| formula | symmetry | functional | remark | volume [Å³/atom] | experiment |
|---|---|---|---|---|---|
| Al3BNAs3 | P1 | DFT-PBEsol | doubtful: it relaxed to a cell whose proportions differ from the given one's by over 8% | 17 | - |
| rhombohedral ordered Mg0.25Zn0.75InAsSe | R3m | SOGGA | - | 26 | - |
| monoclinic FrCdI3 | C2/m | PET-MAD-S 1.6 (machine-learned potential) | - | 48 | - |
| monoclinic NbTe2Se | Pm | r2SCAN+D3(BJ) | - | 26 | - |
| ScAlInTe4 | Imma | DFT-PBEsol | - | 30 | - |
| trigonal AISe | P3m1 | DFT-r2SCAN | - | 28 | AgInSe2 (I-42d): volume 27.27 Å³/atom (diffraction) |
| tetragonal SnZn2HgS4 | P-42m | r2SCAN+SOC | - | 24 | - |
| monoclinic LuClBr2 | C2/m | r2SCAN+D3(BJ) | - | 32 | - |
| monoclinic CaMg3Ti4O12 | Pm | DFT-r2SCAN | - | 10 | - |
| orthorhombic Sc2HfO5 | Cmcm | DFT-r2SCAN | - | 13 | - |
| orthorhombic Ta4NbMo2 | Cmmm | r2SCAN+SOC | - | 18 | - |
| monoclinic PtTeSe4 | C2/m | DFT (LDA) | - | 23 | - |